Calculations on the (100) face of orthorhombic ordered Ga0.6Al0.4As (space group Imm2, no. 44) (8.1 Å thin film) with HSE06@PBE yield a calculated VBM–CBM gap of 1.8 eV. Experiment gives Ga0.6Al0.4As (alloy, F-43m) a band gap of 1.92 eV (film, 296 K, band-edge photoluminescence peak energy, composition by AES).

With PBE, we obtain for the (010) face of monoclinic CoFe (space group P2_1/m, no. 11) (12.0 Å thin film) a nearest-neighbor distance averaged over all atoms of 2.407 Å, a slab thickness between the outermost nuclei of 10.03 Å and a separation of the closest pair of atoms of 2.373 Å.

Calculations on tetragonal RhAuPb4 (space group I422, no. 97) with PET-OMAD-S (machine-learned potential) yield a B0 of 74 GPa.

With PBE, we obtain for tetragonal In2GaSb3 (space group I-4m2, no. 119) a mean atomic volume of 34 Å³ per atom.

Calculations on tetragonal Sn (space group I4_1/amd, no. 141) with rVV10 yield a mean atomic volume of 37 Å³ per atom. In the lab, Sn (I4/mmm) shows a volume of 29.51 Å³/atom (diffraction).

Calculations on tetragonal ordered Sn0.1Si0.4Ge0.5 (space group I-4, no. 82) with PET-MAD-S 1.6+D3(BJ) (machine-learned potential) yield a VRH shear modulus G of 42.65 GPa, a VRH Young's modulus of 107.3 GPa, a C11 of 122.1 GPa, a C12 of 45.21 GPa, a C13 of 53.52 GPa and a C33 of 116.1 GPa.

Calculations on the (001) face of cubic NiS (space group Fm-3m, no. 225) (18.6 Å thin film) with PBEsol yield an average DOS within approximately ±0.2 eV of the Fermi level of 0.770 states/eV per atom.

Calculations on In substituting for Mn in K6MnO4 (space group P63mc) (1 in 4) with RPBE (remark: doubtful: it includes the strain energy of another functional's geometry) yield a substitution energy of 0.5 eV.

With LDA, we obtain for rhombohedral La2AlGaO6 (space group R-3, no. 148) a calculated VBM–CBM gap of 4.3 eV.

Calculations on monoclinic In4AsPSb2 (space group Pm, no. 6) with PBEsol yield a mass density of 5.486 g/cm^3, a nearest-neighbor distance averaged over all atoms of 2.645 Å, an As–neighbour distance averaged over the 4 closest atoms of 2.681 Å and a P–neighbour distance averaged over the 4 closest atoms of 2.607 Å.

Calculations on the (0001) face of β-Sn3N4 (space group P6_3/m, no. 176) (6.9 Å thin film) with PBE yield a nearest-neighbor distance averaged over all atoms of 2.016 Å, a slab thickness between the outermost nuclei of 5.975 Å and a separation of the closest pair of atoms of 1.979 Å.

With HSE06@PBE, we obtain for orthorhombic ordered Ge0.5Sn0.5O2 (space group Cmmm, no. 65) a calculated lowest direct bandgap of 2.762 eV.